First-principles data

Mo₆PtAl (space group Pm-3) by PBEsol => compression modulus 267 GPa
bismuth arsenate (BiAsO₄) (space group I4₁/a) by PBEsol => compression modulus 140 GPa
Ba₃SrCa₄Sn₄ (space group Pm) by PBEsol => compression modulus 30 GPa
calcium molybdate (CaMoO₄) (space group I4₁/amd) by r²SCAN => compression modulus 80 GPa; vs experimental value: CaMoO4 (I41/a): bulk modulus 82 GPa (high-pressure X-ray diffraction)